When AuCu5 (Pmmn) (+0.75% uniaxial strain along [001]) is calculated with PET-OMat-S (machine-learned potential), the volume is 12.9 Å³/atom.
We ran PET-OMAD-S (machine-learned potential) on Co8P8Te5Se3 (P1, triclinic) (-2% isotropic strain within the (001) plane) and found that its volume is 15.2 Å³/atom.
When Cd4ZnHgSe5Te (Cm, monoclinic) (uniaxial strain ∥ [001]: -3%) is calculated with DFT (PBEsol), the volume is 28.0 Å³/atom.
When BaIrIn2 (Cmcm) at ambient pressure is measured, the volume is 25.71 Å³/atom (diffraction). When BaIrIn2 (Cmcm, orthorhombic) (at 1 GPa) is calculated with DFT (LDA), the volume is 23.9 Å³/atom.
Experiment gives unstrained MnB (Pnma) a volume of 8.58 Å³/atom (diffraction). We ran DFT (PBEsol) on MnB (Cmcm, orthorhombic) (+1% isotropic strain within the (001) plane) and found that its volume is 8.2 Å³/atom.
When Hg2Mg3Te5 (R3m) is calculated with DFT (r2SCAN), the volume is 34.4 Å³/atom.
When SrSn2Se3 (Immm, orthorhombic) (uniaxial strain ∥ [010]: +1.2%) is calculated with PET-OMAD-S (machine-learned potential), the volume is 28.0 Å³/atom.
We ran DFT (LDA) on RhAl5 (P4/mmm, tetragonal) and found that its volume is 15.1 Å³/atom.
We ran MACE-MPA-0 (machine-learned potential) on PdAu2 (C2/m) and found that its volume is 17.1 Å³/atom.
We ran DFT (r2SCAN) on Mg2CdZnSe4 (Cm, monoclinic) and found that its volume is 25.9 Å³/atom.
We ran DFT (PBEsol) on ordered Zr0.5Ti0.5Si (Pmm2, orthorhombic) (at 9 GPa) and found that its volume is 14.9 Å³/atom.
When La2CuO4 (Cmce) is measured, the volume is 13.58 Å³/atom (diffraction). When T′-La2CuO4 (I4/mmm, tetragonal) is calculated with MACE-MPA-0 (machine-learned potential), the volume is 14.7 Å³/atom.
When HfZr2Co9 (R-3m, rhombohedral) is calculated with DFT (PBEsol), the volume is 12.5 Å³/atom.
We ran DFT (PBEsol) on AgBaOH (P4/nmm, tetragonal) and found that its volume is 15.5 Å³/atom.
When MgCu2SiSe4 (Pmn21) is measured, the volume is 21.98 Å³/atom (293 K, diffraction). When MgCu2SiSe4 (Pmn2_1, orthorhombic) is calculated with DFT (r2SCAN), the volume is 21.9 Å³/atom.
We ran DFT (PBEsol) on SrNiGa3 (I4mm, tetragonal) and found that its volume is 18.8 Å³/atom.
When TaMnPd6 (P4/mmm, tetragonal) (at 10 GPa) is calculated with OFR2, the volume is 14.1 Å³/atom.
When Ga4Al3SbAs6 (R3m, rhombohedral) is calculated with DFT (r2SCAN), the volume is 23.7 Å³/atom.
When Sc2TiN3 (Cmmm) is calculated with SevenNet-0 (machine-learned potential), the volume is 10.8 Å³/atom.
We ran r²SCAN+rVV10 on HfSn2PtS8 (P3m1) (+1.2% biaxial strain in the (0001) plane) and found that its volume is 22.3 Å³/atom.
Experiment gives unstrained CaTiO3 (I4/mcm) a volume of 11.76 Å³/atom (298 K, diffraction). When tetragonal CaTiO3 (I4/mcm, tetragonal) (uniaxial strain ∥ [100]: +0.8%) is calculated with DFT (r2SCAN), the volume is 11.3 Å³/atom.
When TaGa2O4 (Imma, orthorhombic) is calculated with DFT (r2SCAN), the volume is 14.0 Å³/atom.
Measurements on ZnO (P63mc) find a volume of 11.80 Å³/atom (diffraction). When wurtzite ZnO (P63mc) is calculated with DFT (PBEsol), the volume is 11.9 Å³/atom.
When Ca2PtRhSi2 (P2_1/m, monoclinic) (-1.5% isotropic strain within the (001) plane) is calculated with DFT (PBEsol), the volume is 18.9 Å³/atom.
When Hg4SSe2Te (R3m) is calculated with DFT (PBEsol), the volume is 29.4 Å³/atom.
We ran PET-OMat-S (machine-learned potential) on CoIn8 (P-62m, hexagonal) (-0.75% isotropic strain within the (0001) plane) and found that its volume is 24.4 Å³/atom.
When Sc2Cu6Ge (C2/m, monoclinic) (uniaxial strain ∥ [100]: +3%) is calculated with DFT (r2SCAN), the volume is 14.4 Å³/atom.
We ran MACE-MPA-0 (machine-learned potential) on CeIrCoSi2 (I-4m2) and found that its volume is 16.3 Å³/atom.
In the lab, In2Si2O7 (C2/m) at ambient pressure shows a volume of 11.89 Å³/atom (300 K, diffraction). We ran DFT (r2SCAN) on In2Si2O7 (C2/m, monoclinic) (at 3 GPa) and found that its volume is 11.8 Å³/atom.
When Ga2Al2PAs3 (P3m1, trigonal) (uniaxial strain ∥ [0001]: +2%) is calculated with GFN1-xTB (tight binding), the volume is 22.9 Å³/atom.
When ordered Ge0.5Si0.5O2 (I4_1md, tetragonal) (+3% isotropic strain within the (001) plane) is calculated with BEEF-vdW, the volume is 9.3 Å³/atom.
We ran DFT (PBEsol) on MgPb3TeS2Se (P1, triclinic) and found that its volume is 26.4 Å³/atom.